Computed values

According to DFT (PBEsol), Ta3Nb3V2N8 (space group P3m1) (-2% uniaxial strain along [11-20]) has a calculated band gap of 0.0 eV. At the HSE06@PBE level, anti-K2NiF4-type Sr₄Sb₂O shows a calculated band gap of 1.6 eV. At the HSE06@PBE level, Ga₂AlP₃ (space group Cmc2₁, No. 36) (+2.4% (100) biaxial strain, out-of-plane dimension fixed) shows a calculated band gap of 2.1 eV. At the WC level, ordered MnSe₀.₅Te₀.₅ (space group P2/m, No. 10) shows a calculated band gap of 0.2 eV. Experimentally, MnSe0.5Te0.5 (alloy, P63mc) has a band gap of 2.7 eV (film, UV-visible optical transmission). At the DFT-LDA level, NbTi₃Si₂Ge₂ (space group Pmmm, No. 47) (at 7.5 gigapascals) shows a calculated band gap of 0.0 eV. At the HSE06@PBE level, ordered WSe₀.₅Te₁.₅ (space group P3m1, No. 156) (-4.5% [1-100] uniaxial strain) shows a calculated band gap of 1.1 eV. According to SCAN, TaNbCN (space group P3m1) (-2.4% uniaxial strain along [0001]) has a calculated band gap of 0.0 eV. At the GW (G0W0 from PBE) level, ordered CsGeCl₁.₅Br₁.₅ (space group Cm, No. 8) (at 0.5 gigapascals) shows a calculated band gap of 1.3 eV. According to HSE06@PBE, GeZr₂O₆ (space group C2, No. 5) (ε = +1.5% along [001], all other strain components zero) has a calculated band gap of 6.2 eV. At the r2SCAN meta-GGA level, BiFeO₃ (space group R3m, No. 160) shows a calculated band gap of 1.6 eV. According to GW (G0W0 from PBE), CrSi₂ (space group P6₄22, No. 181) has a calculated band gap of 0.5 eV. As measured, it has a band gap of 0.4 eV (hexagonal C40, quoted from earlier experiments). According to r2SCAN meta-GGA, Li2PbTa2O7 (space group I4/mmm) has a calculated band gap of 2.7 eV. At the PBE0@PBE level, ordered Si₀.₅Ge₀.₅ (space group Pmm2, No. 25) (+0.8% biaxial strain parallel to (001)) shows a calculated band gap of 1.5 eV. In the lab, Si0.5Ge0.5 (alloy, amorphous) shows an optical gap of 1.43 eV (film, hydrogenated a-Si,Ge:H, about 50 at.% Ge, magnetron sputtered, Tauc plot). According to DFT (PBEsol), LaBiAl₂O₆ (space group P4/nbm, No. 125) has a calculated band gap of 2.9 eV. According to PBE0, rock-salt CsCl (space group Fm-3m) has a calculated band gap of 6.8 eV. Experimentally, CsCl (Pm-3m) has a band gap of 8.3 eV. According to r2SCAN0, Pb2ZrTiO6 (space group I4mm) has a calculated band gap of 4.4 eV.